First-principles data

crystal & symmetry & measured & functional & result \\
\hline
tetragonal CrNbF$_{6}$ (chromium niobium fluoride) & I4/mmm, tetragonal & volume = 16.22 Å³/atom (293 K, diffraction) & r2SCAN & cell volume per atom 17 A^3/atom \\
rhombohedral KLaO$_{2}$ (potassium lanthanum oxide) & R$\bar{3}$m, rhombohedral & - & r2SCAN & ε$_{∞}$ (r2SCAN) 3.48 \\
hexagonal intermetallic DyRhSn & P$\bar{6}$2m, hexagonal & - & PBE & E$_{form}$ -0.9 eV atom⁻¹ \\
trigonal Au$_{3}$InC$_{6}$N$_{6}$ & P$\bar{3}$1m, trigonal & - & r2SCANh & calculated bandgap 3.0 eV \\
hexagonal EuNaBO$_{3}$ & P6$_{3}$/m, hexagonal & - & r2SCAN+U, with Eu²⁺ and U = 5 eV & energy position of the first unoccupied 4f state from r²SCAN+U 11.9 eV; highest filled 4f level in r2SCAN+U 1.4 eV \\
MnMoBr5 & C2/m & - & r2SCAN+U+rVV10 & calculated minimum direct band gap 2.77 eV \\
hexagonal CuNb$_{3}$Se$_{6}$ (copper niobium selenide) & P6$_{3}$22, hexagonal & - & r2SCAN+rVV10 & crystallographic density D$_{x}$ 6.56 g cm⁻³; formation energy with respect to competing phases 57 meV atom⁻¹; crystal binding energy relative to isolated atoms 4.93 eV atom⁻¹; D(E$_{F}$) 0.45 per eV per atom \\
LaHfN3 & Pmmn & - & r2SCAN & net magnetization 0.0 Bohr magnetons per atom \\
Na2Mn3Cl8 & R-3m & volume = 24.19 Å³/atom (diffraction) & r2SCAN & cell volume per atom 24 A^3/atom \\
tetragonal intermetallic MnNi$_{6}$Al & P4/mmm, tetragonal & - & r2SCAN & E$_{form}$ -0.3 eV atom⁻¹ \\
Li7MgMoO6F3 & P312 & - & r2SCAN & net magnetization 0.0 Bohr magnetons per atom \\
monoclinic KPdI$_{3}$ (potassium palladium iodide) & P2/m, monoclinic & - & r2SCAN+rVV10 & crystallographic density D$_{x}$ 4.27 g cm⁻³; formation energy with respect to competing phases 76 meV atom⁻¹; crystal binding energy relative to isolated atoms 2.71 eV atom⁻¹ \\